First-principles data

Bi2STe2 (space group R3m); revPBE+D3(BJ); volume 29.8 Å3/atom [experiment: Bi2STe2 (R-3m): volume 32.29 Å³/atom (diffraction)]
ordered In0.375Ga0.5Al0.125As (space group Pm), (001) biaxial strain, ε = +2%; PET-OMat-S (machine-learned potential); volume 26.6 Å3/atom
L12 LaPb3 (space group Pm-3m); rSCAN; average DOS within approximately ±0.2 eV of the Fermi level 0.649 states/eV per atom
SiO2 (space group C2); Vashishta (force field); volume 16.9 Å3/atom [experiment: SiO2 (P3121): volume 12.58 Å³/atom (diffraction)]
Zr11VO24 (space group Pmm2); HSE; largest local magnetic moment (spin contribution) 0.780 μ_B
SrCdZnAs2 (space group P3m1), (0001) biaxial strain, ε = +3%; PBEsol+U; minimum optical phonon frequency ω_min at the Γ point (imaginary modes negative) 59.69 cm^-1
CoSbS (space group P213); GGA-PBE; volume 16.6 Å3/atom [experiment: CoSbS (Pmn21): volume 17.15 Å³/atom (diffraction)]
ordered Mg0.5Zn0.5GeO2 (space group Pm), Pm chemical order, 42% hetero-pairs; LDA (remark: doubtful: it includes the strain energy of another functional's geometry); E − E(Pm order, 50% unlike pairs) -108.2 meV atom⁻¹
delta-WN (space group P-6m2), +2% biaxial strain in the (0001) plane; LDA; average vF 7.104 10⁵ m/s; strain energy 16.49 meV atom⁻¹; ⟨σ∥⟩ (tension positive) 12.93 GPa
ordered Ge0.5Si0.5O2 (space group C2/m), pressurized to 3 GPa; GGA-PBEsol; unit-cell edge length a 8.575 Å; cell parameter along the b axis 5.556 Å; unit cell dimension c 8.604 Å; density 5.338 g/cm^3; nearest-neighbor distance averaged over all atoms 1.803 Å; d_min(O–first shell) 1.759 Å
Mg2Cd2SeTe3 (space group R3m); GGA-PBE; minimum optical phonon frequency ω_min at the Γ point (imaginary modes negative) 26.01 cm^-1
CoNi2Cu (space group I-4m2); GGA-PBEsol; formation energy 0.07 eV per atom
CaIrO3 (space group Cmcm), at 8 GPa; GGA-PBE; unit-cell edge length a 3.177 Å; cell parameter along the b axis 9.653 Å; unit cell dimension c 7.271 Å; density 8.349 g/cm^3; nearest-neighbor distance averaged over all atoms 2.068 Å; d_min(O–first shell) 1.971 Å [experiment: CaIrO3 (post-perovskite, Cmcm): a = 3.147, b = 9.863, c = 7.299 Å (Cmcm setting, quoted from earlier work, on the paper's own axes)]
CuAl (space group P3m1); LDA; average DOS within approximately ±0.2 eV of the Fermi level 0.311 states/eV per atom; average vF 7.410 10⁵ m/s
Pd (space group Fm-3m), -0.5% uniaxial strain along [111]; GFN1-xTB (tight binding); strain energy 0.036 meV atom⁻¹; uniaxial stress σ (positive in tension) -0.363 GPa
TaRh3 (space group Pm-3m), in the TaCo3 lattice; GGA-PBE; average DOS within approximately ±0.2 eV of the Fermi level 0.400 states/eV per atom; average vF 6.752 10⁵ m/s; Drude plasma energy ħω_p averaged over directions 6.651 eV; direction-averaged ρλ 8.434 10⁻¹⁶ Ω m²
ordered Ge0.25Si0.75O2 (space group Immm); GGA-PBEsol; volume 8.2 Å3/atom
tetragonal rutile SnO2; SevenNet-l3i5 (machine-learned potential); volume 12.6 Å3/atom [experiment: volume 11.92 Å³/atom (diffraction)]
RbSO2F (space group P21/m); PBEsol+D3; harmonic average of the effective mass of holes over crystal directions 3.863 m0
MnCl2 (space group P-3m1), on the lattice of NiCl2; rev-vdW-DF2; largest local magnetic moment (spin contribution) 4.388 μ_B
Pb3HfSn2O9 (space group P4/mmm); GGA-PBEsol; formation energy -1.85 eV per atom
rock-salt HfN (space group Fm-3m), (001) biaxial strain, ε = +2.25%; MACE-MPA-0 (machine-learned potential) (remark: without LO-TO splitting); highest optical phonon frequency at Γ 404 cm^-1
Sc2CaTiO6 (space group R3); GGA-PBE; density 3.741 g/cm^3; nearest-neighbor distance averaged over all atoms 2.030 Å; unit-cell edge length a 5.399 Å; unit cell dimension c 14.44 Å; ⟨d⟩ from the Ti site to its 6 NNs 2.010 Å
Ag3Al4 (space group Amm2); PET-MAD-S 1.6 (machine-learned potential) (remark: without LO-TO splitting); highest optical phonon frequency at Γ 334 cm^-1
orthorhombic NaTaO3 (space group Pnma), uniaxially strained by -1% along [001]; GGA-PBE; minimum optical phonon frequency ω_min at the Γ point (imaginary modes negative) 51.44 cm^-1; orientationally averaged electronic relative permittivity εr,∞ 5.282; static refractive index n(0) averaged over directions 2.298
NbWCo6 (space group P-6m2); MACE-MPA-0 (machine-learned potential) (remark: without LO-TO splitting); highest optical phonon frequency at Γ 265 cm^-1
SrCd2Si2 (space group P-3m1); r²SCAN; volume 25.4 Å3/atom
Cd6HgTe7 (space group R3m), ε = +3% along [0001], all other strain components zero; GGA-PBE; strain energy 5.887 meV atom⁻¹; uniaxial stress σ (positive in tension) 1.712 GPa
GeSe, 2D sheet; GGA-PBEsol; nearest-neighbor distance averaged over all atoms 2.511 Å; out-of-plane distance between the outermost atoms 2.656 Å; unit-cell edge length a 3.934 Å; cell parameter along the b axis 4.066 Å; ⟨d⟩ from the Ge site to its 5 NNs 2.773 Å
GaAlO3 (space group Cm); HSE06@PBE; theoretical band gap Eg 5.06 eV [experiment: GaAlO3 (alloy, R-3c): band gap 6.45 eV (film, XPS energy-loss onset)]
ordered Zr0.25Ti0.75O2 (space group P-4m2), pressurized to 4 GPa; SevenNet-0 (machine-learned potential); volume 12.3 Å3/atom
IrPtNi2Si4 (space group Pm), +0.5% uniaxial strain along [001]; MACE-MPA-0 (machine-learned potential); volume 13.7 Å3/atom